Calculated properties

| Formula | Symmetry | System | Method | Remark | Result | lab value |
|---|---|---|---|---|---|---|
| Pd4Ni | C2/m | - | AM05+SOC | - | density of states N(E) averaged over approximately EF ± 0.4 eV 1.557 states/eV per atom; maximum atom-resolved spin moment 0.880 Bohr magnetons; largest orbital moment magnitude on any atom 0.080 Bohr magnetons | - |
| cubic perovskite BaNbO3 | Pm-3m | - | PBEsol | - | lowest optical-branch frequency at the BZ center (negative for an imaginary mode) 130.5 1/cm | - |
| Cu3Au-type MnNi3 | - | - | HSE06 | - | lowest optical-branch frequency at the BZ center (negative for an imaginary mode) 206.7 1/cm | - |
| α-PbO2-type stannic oxide | Pbcn | +1.8% shear strain between [010] and [100] | rev-vdW-DF2 | - | calculated bandgap 0.77 eV | SnO2 (Pbcn): band gap 3.74 eV (film, optical transmission) |
| Cd5OTe4 | I-4m2 | - | r2SCAN | - | lowest optical-branch frequency at the BZ center (negative for an imaginary mode) 23.42 1/cm | - |
| Pt2Rh | P-3m1 | - | r2SCAN | - | phonon contribution to the basal-plane electrical resistivity at 300 K 11.09 μΩ cm; c-axis resistivity due to electron-phonon scattering at 300 K 12.02 μΩ cm; electron-phonon coupling constant λ 0.640; conduction-electron mean free path at 300 K 3.974 nm | - |
| La2NiN2 | I4/mmm | - | PBEsol | - | ΔHf -1.18 eV atom⁻¹ | - |
| Cu2HgSnTe4 | I-42m | - | r2SCAN+SOC | - | ΔHf -0.19 eV atom⁻¹ | - |
| Nb2As | I4/mmm | - | PET-OMat-S (machine-learned potential) | doubtful: the cell is unstable against strain in DFT | second-order elastic constant C11 148.7 GPa; second-order elastic constant C12 191.8 GPa; second-order elastic constant C13 145.9 GPa; second-order elastic constant C33 301.9 GPa; second-order elastic constant C44 55.38 GPa | - |
| CsRb2BiF6 | R3 | - | PBEsol+D3 | - | ΔHf -2.91 eV atom⁻¹ | - |
| Ta2Si3C4Ge | I-4m2 | - | PET-OMat-S (machine-learned potential) | - | lowest optical-branch frequency at the BZ center (negative for an imaginary mode) 49.55 1/cm | - |
| Lu2AgC | R-3m | - | mBEEF | - | density of states N(E) averaged over approximately EF ± 0.2 eV 0.735 states/eV per atom; mean Fermi speed 3.747 10⁵ m/s | - |
| lanthanum yttrium oxide | P21/m | - | HSE06 | - | ΔHf -3.55 eV atom⁻¹ | - |
| TiVSi | P4/nmm | - | r2SCAN | - | calculated bandgap 0.00 eV | - |
| Mg4Au4GaSn3 | P-43m | - | rev-vdW-DF2 | doubtful: it includes the strain energy of another functional's geometry | ΔHf -0.44 eV atom⁻¹ | - |
| Cu2Si | P4/nmm | - | HSE06 | doubtful: it includes the strain energy of another functional's geometry | ΔHf 0.08 eV atom⁻¹ | - |
| trirutile-type MgBi2O6 | - | +3% uniaxial strain along [001] | PBEsol | without LO-TO splitting | top zone-centre optical mode 633 1/cm | - |
| GaAlN2 | R-3m | +2.4% uniaxial strain along [11-20] | LDA | - | calculated bandgap 1.82 eV | - |
| Bi3SbSe3Te3 | R3m | - | r2SCAN+D3(BJ) | - | me* 0.19 m_0 | - |
| zinc-blende MgSe | F-43m | -2.25% biaxial strain in the (110) plane, other dimensions held | WC | - | total energy per atom referenced to zero strain 9.284 meV atom⁻¹; average in-plane stress (tensile positive) -2.611 GPa | - |
| CaZnW2O8 | I-4 | - | r2SCAN | - | me* 1.03 m_0 | - |
| Hg4MgZnSe4Te2 | C222 | - | revPBE0 | - | calculated bandgap 1.10 eV | - |
| W3Mo | Pm-3n | - | rev-vdW-DF2 | doubtful: it includes the strain energy of another functional's geometry | ΔHf 0.12 eV atom⁻¹ | - |
| CsScS2 | P63/mmc | -4.5% uniaxial strain along [1-100], other dimensions held | r2SCAN | - | lowest optical-branch frequency at the BZ center (negative for an imaginary mode) 50.25 1/cm | - |